First-principles data

PbSnAg2Br6 [Cm, monoclinic], +1% biaxial strain in the (001) plane
functional: B1WC
calculated Eg^dir: 3.653 eV

LaCu2Al [R-3m]
functional: vdW-DF2
remark: without LO-TO splitting
highest phonon wavenumber at q = 0 (without LO–TO splitting): 283 cm-1

CaCu2SiS4 [I-42m], -0.8% uniaxial strain along [100]
functional: DFT (LDA)
remark: without LO-TO splitting
highest phonon wavenumber at q = 0 (without LO–TO splitting): 526 cm-1

LaH2Br [R-3m]
functional: PET-MAD-S 1.6+D3(BJ) (machine-learned potential)
formation energy from the elements: -1.37 eV atom⁻¹

Zn2TiSi [P4/mmm, tetragonal], +2% biaxial strain in the (001) plane
functional: DFT (r2SCAN)
lattice parameter a: 3.833 angstrom
lattice constant c: 3.924 angstrom
calculated density: 5.955 g/cc
average distance from each atom to its closest neighbor: 2.710 angstrom
shortest bond length from Si to its first coordination sphere: 2.710 angstrom
longest Si–neighbour distance in the first coordination sphere: 2.743 angstrom

Au6Mg3Ca2Li [Cmmm, orthorhombic]
functional: MACE-MPA-0 (machine-learned potential)
remark: doubtful: the cell and its end members may not have kept one structure
mixing enthalpy with respect to P4/mmm CaMgAu2 and P4/mmm LiMgAu2: 17.01 meV atom⁻¹

PdCoO2 delafossite
functional: DFT (r2SCAN)
calculated density: 8.009 g/cc
average distance from each atom to its closest neighbor: 1.919 angstrom
lattice parameter a: 2.825 angstrom
lattice constant c: 17.75 angstrom
mean Co-site bond distance (CN = 6): 1.892 angstrom
measured: a = 2.83, c = 17.743 Å (delafossite)

BaMg2N2 [P-3m1], at 12 GPa
functional: r²SCAN0
calculated Eg^dir: 3.075 eV

Hg2Cd2SeTe3 [R3m, rhombohedral]
functional: DFT (PBEsol)
C44: 12.39 GPa
νH: 0.355
polycrystalline longitudinal sound velocity: 3.007 km s⁻¹
polycrystalline shear wave velocity: 1.427 km s⁻¹
elastic Debye temperature θD: 149.3 K

Ca3SrP2 [R-3m, rhombohedral]
functional: r²SCAN+D3(BJ)
calculated density: 2.071 g/cc
average distance from each atom to its closest neighbor: 2.844 angstrom
lattice parameter a: 8.495 angstrom
lattice constant c: 20.77 angstrom
average distance from Sr to its 3 nearest neighbors: 2.980 angstrom
average distance from Ca to its 3 nearest neighbors: 2.826 angstrom

Al2Ru5 [R-3m, rhombohedral]
functional: hybrid DFT (HSE06)
calculated energy gap: 0.00 eV

Al3Au5PdZr3 [Imm2, orthorhombic]
functional: r²SCAN+SOC
remark: doubtful: it includes the strain energy of another functional's geometry
mixing enthalpy with respect to Fm-3m ZrAu2Al and Fm-3m ZrPd2Al: -15.38 meV atom⁻¹

hexagonal GaPtMn
functional: MS0
DOS near EF (about ±0.2 eV): 0.340 states/eV per atom
degree of spin polarisation around EF: -3.74 %
maximum atom-resolved spin moment: 3.934 μB

SnInCu [P4/nmm, tetragonal]
functional: DFT (r2SCAN)
calculated density: 7.678 g/cc
average distance from each atom to its closest neighbor: 2.750 angstrom
lattice parameter a: 4.485 angstrom
lattice constant c: 6.388 angstrom
shortest Sn–X distance (X any atom): 2.744 angstrom

W2HfO8 [P-3m1, trigonal]
functional: r²SCAN+D3(BJ)
remark: without LO-TO splitting
highest phonon wavenumber at q = 0 (without LO–TO splitting): 1060 cm-1

TiPtNi2 [P4/mmm]
functional: DFT (PBEsol)
intrinsic resistivity at 300 K: 11.8 micro-ohm cm

LaIr [R-3m]
functional: optB88-vdW
DOS near EF (about ±0.2 eV): 0.900 states/eV per atom

V2B3 [Cmcm, orthorhombic], +1% biaxial strain in the (001) plane
functional: DFT (PBEsol)
mean atomic volume: 8.3 Å3/atom
measured: unstrained V2B3 (Cmcm): volume 8.41 Å³/atom (diffraction)

BaCaCuGe [R3m]
functional: DFT (r2SCAN)
formation energy from the elements: -0.40 eV atom⁻¹

SnGe3S2Se6 [Pm, monoclinic]
functional: HSE06+D3(BJ)
formation energy from the elements: -0.28 eV atom⁻¹

AgLaSeTe [R-3m, rhombohedral]
functional: DFT (PBEsol)
reciprocal of the direction-averaged inverse hole effective mass: 0.652 m0

LaLi2NaP2 [P-3m1, trigonal]
functional: LDA (VWN)
reciprocal of the direction-averaged inverse hole effective mass: 0.476 m0

Ti2CO [P-3m1, trigonal]
functional: SCAN
formation energy from the elements: -1.86 eV atom⁻¹

La2Pt4ZnAg3 [C222], +2% biaxial strain in the (100) plane, other dimensions held
functional: DFT (PBEsol)
remark: without LO-TO splitting
highest phonon wavenumber at q = 0 (without LO–TO splitting): 169 cm-1

Al2Fe2La2C [C2/m, monoclinic], +0.8% biaxial strain in the (001) plane
functional: DFT (PBEsol)
remark: without LO-TO splitting
highest phonon wavenumber at q = 0 (without LO–TO splitting): 846 cm-1

Li2GeSe2Te [Imm2, orthorhombic], +1.5% biaxial strain in the (001) plane
functional: DFT (r2SCAN)
calculated Eg^dir: 1.376 eV

TaYAs [I4/mmm, tetragonal]
functional: hybrid DFT (HSE06)
maximum zone-centre phonon frequency ω_max of the modelled cell: 225.3 cm-1

Zn2CdTe3 [C2221, orthorhombic]
functional: DFT (r2SCAN)
lattice parameter a: 6.279 angstrom
unit-cell edge length b: 18.72 angstrom
lattice constant c: 6.258 angstrom
calculated density: 5.652 g/cc
average distance from each atom to its closest neighbor: 2.682 angstrom

Mn6V3NbTa2 [Cmmm, orthorhombic], +1% biaxial strain in the (010) plane
functional: DFT (r2SCAN)
mean atomic volume: 13.1 Å3/atom

MoNb7W4 [I4/mmm, tetragonal], on the lattice of Ta4Nb7Mo
functional: BEEF-vdW
DOS near EF (about ±0.4 eV): 0.948 states/eV per atom

Ni3Rh [I4/mmm, tetragonal]
functional: PBEsol+SOC
DOS near EF (about ±0.2 eV): 1.478 states/eV per atom
maximum atom-resolved spin moment: 0.698 μB
largest orbital moment magnitude on any atom: 0.050 μB

SnCuNiMg [F-43m, cubic]
functional: DFT (r2SCAN)
softest optical mode frequency at q = 0 (negative if unstable): 105.2 cm-1
electron-phonon interaction constant lambda: 0.365
electron mean free path (EMFP) at 300 K: 13.60 nm